Simulation summary

formula & symmetry & system & theory & remark & result & lab value \\
\hline
ordered Zr₀.₅Ti₀.₅Se₂ & - & freestanding sheet, strained +2% along both in-plane axes & HSEsol & - & ionization energy 5.77 eV & - \\
CaFeO2 & P4/mmm & - & PBE & - & net magnetic moment 0.70 μB/atom & - \\
Ga₂AlP₂As & P3m1 & under 4 GPa & PBEsol & - & lowest optical phonon at the zone centre (negative if imaginary) 61.34 cm⁻¹ & - \\
HfReS₂Se₂ & P3m1 & (0001) plane strained biaxially by +3% & LDA & - & density of states within about 0.2 eV of the Fermi level 0.497 states/eV per atom & - \\
Sn₂PtS₆ & P-3m1 & - & LDA & - & formation energy -0.53 eV/atom & - \\
cubic BiAlO₃ & - & using the BiFeO₃ cell parameters & PBE & - & calculated band gap 1.50 eV & - \\
MoSnTe₄ & P2/m & - & optB88-vdW & - & formation energy -0.05 eV/atom & - \\
2H β-GaSe & - & under +1.12% shear between [1-100] and [0001] & HSE06@PBE & - & calculated band gap 1.60 eV & unstrained GaSe (P63/mmc): band gap 2.01 eV (295 K, photoluminescence peak) \\
TaSiGe2 & P-4m2 & - & PBE & - & lowest optical phonon at the zone centre (negative if imaginary) 22.31 cm⁻¹ & - \\
CdIn₂GeO₆ & P-6m2 & under 15 GPa & LAK & - & density of states within about 0.2 eV of the Fermi level 0.066 states/eV per atom & - \\
ordered YIn₁.₅Al₀.₅N₃ & Cm & using the Y₂Sc₃AlN₆ cell parameters & AM05 & doubtful & hole mass (harmonic mean over directions) 0.295 m_e & - \\
TaMoS₄ & - & freestanding sheet & PBE+SOC & - & work function 5.94 eV & - \\
Li₂CuSb & F-43m & (001) plane strained biaxially by +1% & HSE06 & - & calculated smallest direct gap 1.979 eV & - \\
VGa₃ & Pm-3n & under 20 GPa & PBEsol & not the ground state; doubtful & net magnetic moment 0.09 μB/atom & - \\
Cd₄As₂S & P3m1 & (0001) plane strained biaxially by -3% & PBEsol & - & lattice constant a 4.319 Å; lattice constant c 11.86 Å; density 5.474 g/cm³; mean distance to the nearest neighbour 2.496 Å; shortest distance from As to its first shell of neighbours 2.464 Å; longest distance from As to its first shell of neighbours 2.891 Å & - \\
ordered Hg₀.₅Zn₀.₅SnO₃ & R3 & (0001) plane strained biaxially by -1.2% & PBE & - & lattice constant a 5.457 Å; lattice constant c 14.87 Å; density 7.786 g/cm³; mean distance to the nearest neighbour 2.088 Å; shortest distance from O to its first shell of neighbours 2.069 Å; longest distance from O to its first shell of neighbours 2.336 Å & - \\
Sc₄InBAs₆ & P3m1 & - & HSE06 & - & calculated smallest direct gap 0.333 eV & - \\
LaAgTa₂O₇ & I-4m2 & - & PET-OMat-S (machine-learned potential) & - & volume 15.1 Å³/atom & - \\
orthorhombic SrSnO3 & Pnma & - & PET-OMat-S (machine-learned potential) & - & volume 13.8 Å³/atom & volume 13.07 Å³/atom (diffraction) \\
C14 CaMg₂ & - & - & PBE+D3(BJ) & - & volume 27.4 Å³/atom & volume 28.74 Å³/atom (293 K, diffraction) \\
Cs₂Ni₂Si₂O₇ & P-31m & - & PBE+U & - & lattice constant a 5.366 Å; lattice constant c 6.788 Å & - \\
33R-SiC & - & - & LDA & - & lattice constant a 3.067 Å; lattice constant c 82.77 Å; density 3.259 g/cm³; mean distance to the nearest neighbour 1.878 Å; shortest distance from Si to its first shell of neighbours 1.877 Å; longest distance from Si to its first shell of neighbours 1.887 Å & a = 3.073, c = 82.96 Å (33R); SiC (hexagonal, P63mc): density 3.17 g/cm³ (single crystal) \\
TaNbV2O10 & Pm & +1.2% biaxial strain in the (100) plane & r2SCAN & doubtful: two programs disagree under PBEsol & shortest distance from V to its first shell of neighbours 1.589 Å & - \\
Ga₂AlAs₃ & Cc & - & LDA & doubtful: it includes the strain energy of another functional's geometry & formation energy -0.38 eV/atom & - \\